PET-OMat-S (machine-learned potential) predicts that TiGe [P6$_{3}$/mmc] (remark: without LO-TO splitting) has a maximum zone-center phonon frequency (no LO-TO splitting) of 314 1/cm. Experiment gives AlSb (F-43m) a highest zone-centre phonon of 319 cm⁻¹ (infrared reststrahlen reflectivity). PBE+D3 predicts that AlSb [F-43m] (remark: without LO-TO splitting) has a maximum zone-center phonon frequency (no LO-TO splitting) of 309 1/cm. DFT (PBEsol) predicts that PbNa$_{2}$GeS$_{4}$ [C2/m] (remark: without LO-TO splitting) has a maximum zone-center phonon frequency (no LO-TO splitting) of 266 1/cm. DFT (PBE) gives GaTi$_{2}$ [P6$_{3}$/mmc] (P = 7.5 GPa) (remark: without LO-TO splitting) a maximum zone-center phonon frequency (no LO-TO splitting) of 316 1/cm. SevenNet-l3i5 (machine-learned potential) predicts that TiSe [P6$_{3}$/mmc] (-2.4% (0001) biaxial strain) (remark: without LO-TO splitting) has a maximum zone-center phonon frequency (no LO-TO splitting) of 222 1/cm. revPBE+D3(BJ) predicts that Al3As2Sb [P3m1] (remark: without LO-TO splitting) has a maximum zone-center phonon frequency (no LO-TO splitting) of 387 1/cm. DFT (PBEsol) predicts that A15 V3Ga [Pm-3n] (at 16 GPa) (remark: without LO-TO splitting) has a maximum zone-center phonon frequency (no LO-TO splitting) of 304 1/cm. r2SCAN+rVV10 predicts that AgAu3O2 [R-3m] (remark: without LO-TO splitting) has a maximum zone-center phonon frequency (no LO-TO splitting) of 576 1/cm. DFT (PBE) predicts that LaZn [Pm-3m] (on the lattice of YZn) (remark: without LO-TO splitting) has a maximum zone-center phonon frequency (no LO-TO splitting) of 149 1/cm. As measured, Si (diamond cubic, Fd-3m) has a highest zone-centre phonon of 520 cm⁻¹ (single crystal, micro-Raman). DFT (PBEsol) predicts that Si [Ia-3] (remark: without LO-TO splitting) has a maximum zone-center phonon frequency (no LO-TO splitting) of 467 1/cm. r2SCAN meta-GGA predicts that Mo$_{2}$WSi$_{6}$ [C222] (remark: without LO-TO splitting) has a maximum zone-center phonon frequency (no LO-TO splitting) of 423 1/cm. r2SCAN meta-GGA gives antifluorite PbMg$_{2}$ (remark: without LO-TO splitting) a maximum zone-center phonon frequency (no LO-TO splitting) of 207 1/cm. DFT (PBEsol) predicts that CrB-type YbSi (remark: without LO-TO splitting) has a maximum zone-center phonon frequency (no LO-TO splitting) of 377 1/cm. EAM (force field) gives NiCo$_{3}$Cu$_{4}$ [P4/mmm] (remark: without LO-TO splitting) a maximum zone-center phonon frequency (no LO-TO splitting) of 302 1/cm. MACE-MPA-0 (machine-learned potential) gives SnRuBa$_{2}$O$_{6}$ [P4/mmm] (remark: without LO-TO splitting) a maximum zone-center phonon frequency (no LO-TO splitting) of 615 1/cm. vdW-DF-cx predicts that CoN2 [P-3m1] (on the lattice of CoO2) (remark: without LO-TO splitting) has a maximum zone-center phonon frequency (no LO-TO splitting) of 484 1/cm. PBE+D3(BJ) gives ZnSnO$_{2}$ [P2$_{1}$/m] (remark: without LO-TO splitting) a maximum zone-center phonon frequency (no LO-TO splitting) of 570 1/cm. SevenNet-0 (machine-learned potential) predicts that fluorite-type In$_{2}$Pt (P = 4 GPa) (remark: without LO-TO splitting) has a maximum zone-center phonon frequency (no LO-TO splitting) of 122 1/cm. As measured, InAs (P63mc) has a highest zone-centre phonon of 217.2 cm⁻¹ (nanostructure, 78 K, Raman scattering). DFT (PBEsol) predicts that wurtzite InAs [P63mc] (+1% biaxial strain in the (0001) plane) (remark: without LO-TO splitting) has a maximum zone-center phonon frequency (no LO-TO splitting) of 205 1/cm. DFT (PBEsol) predicts that a 2D sheet of WSeTe (remark: without LO-TO splitting) has a maximum zone-center phonon frequency (no LO-TO splitting) of 276 1/cm. In experiments on unstrained Cu3TeS3Cl (R3m), the highest zone-centre phonon is 359 cm⁻¹ (powder, Raman). DFT (PBE) gives Cu$_{3}$TeS$_{3}$Cl [R3m] (-0.8% (10$\bar{1}$0) biaxial strain) (remark: without LO-TO splitting) a maximum zone-center phonon frequency (no LO-TO splitting) of 335 1/cm. DFT-LDA predicts that Ga2O2Se [I4/mmm] (remark: without LO-TO splitting) has a maximum zone-center phonon frequency (no LO-TO splitting) of 659 1/cm. DFT (PBE) predicts that HgMgS2 [P3m1] (-1% uniaxial strain along [0001]) (remark: without LO-TO splitting) has a maximum zone-center phonon frequency (no LO-TO splitting) of 313 1/cm. Experiment gives unstrained Mg2SiO4 (Fd-3m) a highest zone-centre phonon of 834 cm⁻¹ (Raman). DFT (PBEsol) gives Mg$_{2}$SiO$_{4}$ [P$\bar{3}$m1] (+3% (10$\bar{1}$0) biaxial strain) (remark: without LO-TO splitting) a maximum zone-center phonon frequency (no LO-TO splitting) of 910 1/cm.